Calculated properties

Calculations on B2BrI5 (Pm, monoclinic) (8 GPa) with HSE06+D3 yield a theoretical VBM–CBM gap of 2.48 eV.

With r2SCAN+rVV10, we obtain for BaSiN2 (I-42d, tetragonal) a heat of formation of -1.34 eV atom⁻¹.

With DFT (PBEsol), we obtain for Ca2Rh3Pt2B4 (calcium rhodium platinum boride) (Fmmm, orthorhombic) a volume per atom of 13.8 Å^3/atom.

Calculations on Sr2Nb2O7 (strontium niobium oxide) (C2/m, monoclinic) with DFT (PBEsol) (remark: doubtful) yield an electron band mass of 2.00 m_0.

With WC, we obtain for Ti2PtRhCu2Al2 (P-4m2, tetragonal) (remark: doubtful: the average over energy may be far from the value at the Fermi level itself, and can even change the other way) a near-Fermi-level density of states (DOS, window half-width ≈ 0.2 eV) of 0.659 states/eV per atom.

Calculations on MgPt3S8 (magnesium platinum sulfide) (R-3m, rhombohedral) with rVV10 yield a theoretical VBM–CBM gap of 0.00 eV.

Measurements on unstrained Pd (Fm-3m) find a plasma energy of 5.46 eV (Drude fit by eye to infrared optical constants). With DFT (PBEsol), we obtain for Pd (+1.6% biaxial (110) strain at constant perpendicular cell length) a near-Fermi-level density of states (DOS, window half-width ≈ 0.2 eV) of 2.303 states/eV per atom, a mean Fermi velocity ⟨vF⟩ of 2.872 10⁵ m/s, a ħω_p (directional average) of 7.241 eV, a directionally averaged resistivity–mean free path product of 4.184 10⁻¹⁶ Ω m², an E(ε) − E(0) of 10.18 meV atom⁻¹ and a mean in-plane stress (negative in compression) of 6.517 GPa.

Calculations on BaZnO2 (barium zinc oxide) (P3_121, trigonal) with DFT (r2SCAN) yield a lowest Γ-point phonon frequency excluding acoustic modes (imaginary reported as negative) of 75.96 cm⁻¹, a mean κ_lat (T = 300 K) of 2.833 W m-1 K-1, an in-plane (⊥ c) lattice thermal conductivity at room temperature of 2.676 W m-1 K-1, a c-axis lattice thermal conductivity at room temperature of 3.148 W m-1 K-1 and a lattice thermal conductivity (κxx + κyy + κzz)/3 at room temperature with one isotope per element of 2.842 W m-1 K-1.

Calculations on CaCd2Zn2Te5 (calcium cadmium zinc telluride) (R3m, rhombohedral) (uniaxial strain ∥ [0001]: +1.5%) with hybrid DFT (HSE06) (remark: without LO-TO splitting) yield a highest phonon wavenumber at q = 0 (without LO–TO splitting) of 227 cm⁻¹.

Calculations on Mg3HgZn2S2Se4 (P1, triclinic) with hybrid DFT (HSE06) yield a heat of formation of -1.06 eV atom⁻¹.

With r2SCAN+rVV10, we obtain for Mg4MnSe2Te3 (Imm2, orthorhombic) (remark: not the ground state) a net spin moment of 0.50 μ_B/atom.

With hybrid DFT (HSE06), we obtain for β-PtO2 (Pnnm, orthorhombic) (uniaxial strain ∥ [001]: -1.5%) a theoretical smallest valence-to-conduction band gap at the same k-point of 2.182 eV, an E(ε) − E(0) of 3.501 meV atom⁻¹ and a tension-positive uniaxial stress of -6.735 GPa.

With hybrid DFT (HSE06), we obtain for Ga3BNAs3 (Cm) a near-Fermi-level density of states (DOS, window half-width ≈ 0.2 eV) of 0.027 states/eV per atom.

As measured, unstrained ZnS (F-43m) has a volume of 19.09 Å³/atom (diffraction). Calculations on cubic ZnS (biaxial ε∥ = -0.8%, (110) plane) with DFT (r2SCAN) yield a volume per atom of 19.4 Å^3/atom.

With DFT (r2SCAN), we obtain for intermetallic V3W5 (P4/mmm, tetragonal) a volume per atom of 14.8 Å^3/atom.

Calculations on CsRbCaH4 (cesium rubidium calcium hydride) (I4mm, tetragonal) with PBEsol+D3(BJ) (remark: without LO-TO splitting) yield a highest phonon wavenumber at q = 0 (without LO–TO splitting) of 1204 cm⁻¹.